{"formula": "Y₃Sb₃V₂O₁₄", "sg": "C2, no. 5", "xc": "r2SCAN", "maximum atom-resolved spin moment [μB]": 2.650}
{"formula": "Co₅NbSc₂B₂", "sg": "P4/mbm, no. 127", "xc": "PBE", "maximum atom-resolved spin moment [μB]": 0.000}
{"formula": "MnCd₂O₄", "sg": "Fmmm, no. 69", "case": "at 7.5 GPa", "xc": "LDA", "maximum atom-resolved spin moment [μB]": 2.552}
{"formula": "BiMn₂Sr₅O₁₀", "sg": "I4/mmm, no. 139", "xc": "r2SCAN", "maximum atom-resolved spin moment [μB]": 3.340}
{"formula": "NaMnSb4", "sg": "Pnma", "xc": "PBE", "maximum atom-resolved spin moment [μB]": 3.080}
{"formula": "V₂ZnPb₃O₉", "sg": "P3̄m1, no. 164", "xc": "r2SCAN", "maximum atom-resolved spin moment [μB]": 0.000}
{"formula": "Ni2SiO4", "sg": "Fd-3m", "case": "spins ferromagnetic", "xc": "HSE06", "maximum atom-resolved spin moment [μB]": 1.719, "experimental value": "Ni2SiO4 (Pnma): ordered moment = 2.08 μB (for Ni, the larger of two sites' moments, at 2 K, by neutron diffraction, on a powder)"}
{"formula": "Sn₇Ti₄Co₄", "sg": "I4/mmm, no. 139", "xc": "PBE", "maximum atom-resolved spin moment [μB]": 0.000}
{"formula": "MnInF₄", "sg": "P4̄3m, no. 215", "xc": "PBE+U", "maximum atom-resolved spin moment [μB]": 4.556}
{"formula": "NbFeO₄", "sg": "Cmmm, no. 65", "xc": "PBEsol", "maximum atom-resolved spin moment [μB]": 3.635}
{"formula": "Sb₂Fe₄O₉", "sg": "Cc, no. 9", "xc": "PBE+U", "maximum atom-resolved spin moment [μB]": 3.750}
{"formula": "NiCoCuO₄", "sg": "Pnma, no. 62", "xc": "r2SCAN", "maximum atom-resolved spin moment [μB]": 2.910}